Computed values

Task: estimate the HSE06 hybrid DFT result for Br substituting for O (4-fold site) in YVO3 (Pnma) (1 in 24) (remark: doubtful).
Answer: theoretical widest gap in the density of states around E_F 1.127 eV
Experimentally, undoped YVO3 (perovskite, Pnma) has a band gap of 1.7 eV (single crystal, RIXS at O K edge).